Compound & Symmetry & Case & Functional & Remark & Calculated energy band gap [eV] & measured \\
\hline
FrK2NbO4 & I-42m, No. 121 & - & SCAN+rVV10 & - & 4.04 & - \\
ZrSn2S4Se2 & Cm, No. 8 & - & CAM-B3LYP & - & 3.81 & - \\
A-type lutetium sesquioxide & P-3m1, No. 164 & - & DD-RSH-CAM & - & 6.74 & Lu2O3 (Ia-3): band gap 5.5 eV \\
NbNO5 & P4/nmm, No. 129 & - & sX-LDA & - & 3.69 & - \\
Ti4IrNi3 & R-3m & -0.8% biaxial strain in the (0001) plane & HSE06 & - & 0.00 & - \\
Ag2CuNTe4 & P-421m & - & LDA & - & 0.00 & - \\
LuMn2Sn2 & I4/mmm, No. 139 & -4.5% equibiaxial strain in (100) & PBEsol & not the ground state & 0.00 & - \\
Ba2AgSbO6 & I4/m, No. 87 & [001] axis strained uniaxially by +1.2% & revTPSS & - & 1.09 & - \\
anti-La2O3-type trimagnesium dinitride & - & - & HSE12s & - & 2.98 & Mg3N2 (Ia-3): band gap 2.8 eV \\
IrRu3 & Pm-3m, No. 221 & - & r2SCAN+rVV10 & - & 0.00 & - \\
Ba3C & Cmme, No. 67 & at the lattice parameters of Ba3O & r²SCAN & - & 0.00 & - \\
C12H28NiP2Se4 & P21/c & at 6 GPa & HSE06 & - & 2.93 & - \\